Simulation summary

With r2SCAN, we obtain for tetragonal hafnium(II) oxide (HfO) in I4_1md an atomic volume of 11.9 Å^3/atom.
Calculations on rhombohedral MgGaInO4 in R3m with r2SCAN yield an atomic volume of 11.6 Å^3/atom.
With GFN1-xTB (tight binding), we obtain for rhombohedral TiSi4C5 in R3m (+1% uniaxial strain along [1-100]) an atomic volume of 11.4 Å^3/atom.
With MACE-MPA-0 (machine-learned potential), we obtain for antiperovskite Ba3SnO in Pm-3m (at 6 GPa) an atomic volume of 29.6 Å^3/atom. Measurements on Ba3SnO (Pm-3m) at ambient pressure find a volume of 32.34 Å³/atom (diffraction).
Calculations on tetragonal ordered PbCdS1.5Te0.5 in P4mm with PBEsol yield an atomic volume of 25.5 Å^3/atom.
With r2SCAN, we obtain for monoclinic Ni5Zr in C2/m an atomic volume of 12.1 Å^3/atom.
Calculations on tetragonal AlAuS2 in P4_2/m with PET-OMat-S (machine-learned potential) yield an atomic volume of 29.4 Å^3/atom.
With HSE06, we obtain for α-PdTi (-2.4% uniaxial strain along [100]) an atomic volume of 15.3 Å^3/atom. In experiments on unstrained PdTi (Pm-3m), the volume is 16.08 Å³/atom (diffraction).